{"compound": "Ag5CuSn2", "space_group": "Pmm2, #25", "method": "r²SCAN", "theoretical E_gap [eV]": 0.00}
{"compound": "HfTiO4", "space_group": "C2/m, #12", "method": "r²SCAN", "theoretical E_gap [eV]": 3.20, "measured": "HfTiO4 (orthorhombic, Pbcn): optical gap = 3.42 eV (film, annealed, indirect allowed transition, XPS Hf:Ti 0.38:0.62, optical absorption)"}
{"compound": "WMoS4", "system": "2D sheet", "method": "HSE06@PBE", "theoretical E_gap [eV]": 2.39}
{"compound": "cubic BaZrO3", "space_group": "Pm-3m, #221", "method": "GW (G₀W₀@PBE)", "theoretical E_gap [eV]": 4.49, "measured": "band gap = 5.0 eV (perovskite, powder, optical spectroscopy)"}
{"compound": "NaHF2", "space_group": "R-3m, #166", "method": "GW (G₀W₀@PBE)", "theoretical E_gap [eV]": 11.50}
{"compound": "TiNbW2Co8", "space_group": "P3m1", "method": "GGA-PBEsol", "theoretical E_gap [eV]": 0.00}
{"compound": "ScAlN2", "space_group": "P4/mmm, #123", "method": "GW (G₀W₀@PBEsol)", "theoretical E_gap [eV]": 1.85}
{"compound": "TlGaPAs", "space_group": "Pmm2", "method": "r2SCAN+D3(BJ)", "theoretical E_gap [eV]": 0.00}
{"compound": "SnF2", "space_group": "P41212, #92", "system": "starting from the P212121 structure", "method": "LDA", "theoretical E_gap [eV]": 3.12}
{"compound": "FeBiBr", "space_group": "Pmn21", "method": "GGA-PBE", "theoretical E_gap [eV]": 0.00}
{"compound": "quartz-type GaPO4", "system": "[1-100]–[0001] shear strain: +4.5%", "method": "r2SCAN+D3(BJ)-ATM", "theoretical E_gap [eV]": 5.41, "measured": "unstrained GaPO4 (P3121): band gap = 7.1 eV"}
{"compound": "rhombohedral WS2", "system": "(0001) plane strained biaxially by -2.25%, remaining dimensions unchanged", "method": "PBEsol+D3(BJ)", "theoretical E_gap [eV]": 0.61, "measured": "unstrained WS2 (3R, R3m): optical gap = 2.07 eV"}
{"compound": "PbCdSeTe", "space_group": "R3m, #160", "method": "r²SCAN", "theoretical E_gap [eV]": 0.36}
{"compound": "Zn4SnGeSi2N8", "space_group": "P1, #1", "system": "-3% equibiaxial strain in (001)", "method": "HSE06@PBE", "theoretical E_gap [eV]": 3.55}
{"compound": "AlBAs2", "space_group": "R3m", "system": "+3% uniaxial strain along [0001]", "method": "GW (G₀W₀@PBEsol)", "theoretical E_gap [eV]": 0.68}
{"compound": "SrTiO3", "space_group": "Pnma, #62", "system": "in the SrHfO3 lattice", "method": "GGA-PBEsol", "theoretical E_gap [eV]": 1.58, "measured": "unstrained SrTiO3 (perovskite): band gap = 3.2 eV (indirect, approximate)"}
{"compound": "Na6MnCl8", "space_group": "Fm-3m, #225", "method": "GGA-PBE", "theoretical E_gap [eV]": 2.55}
{"compound": "Fe", "space_group": "I4/mmm, #139", "system": "+2.4% equibiaxial strain in (001)", "method": "r²SCAN", "theoretical E_gap [eV]": 0.00, "measured": "unstrained Fe (Im-3m): band gap = 0 eV (a metal, no gap)"}
{"compound": "Co3NiSi8", "space_group": "C2/m, #12", "system": "-1% equibiaxial strain in (001)", "method": "GGA-PBEsol", "theoretical E_gap [eV]": 0.00}
{"compound": "NaNO2", "space_group": "Imm2", "method": "HSE06@PBE", "theoretical E_gap [eV]": 4.42, "measured": "optical gap = 3.14 eV (293 K)"}
{"compound": "Al5GaP6", "space_group": "P31m", "system": "+1.6% biaxial strain in the (0001) plane, other dimensions held", "method": "r2SCAN+D3(BJ)-ATM", "theoretical E_gap [eV]": 2.06}
{"compound": "Ba2ZrPbO6", "space_group": "Fm-3m, #225", "system": "-0.75% equibiaxial strain in (111)", "method": "r²SCAN", "theoretical E_gap [eV]": 2.82}
{"compound": "RbFeCl3", "space_group": "P63/mmc", "system": "+2% biaxial strain in the (0001) plane, other dimensions held", "method": "HSEsol", "theoretical E_gap [eV]": 2.88}
{"compound": "Zn3Se2Te", "space_group": "P63mc", "method": "r²SCAN", "theoretical E_gap [eV]": 1.07}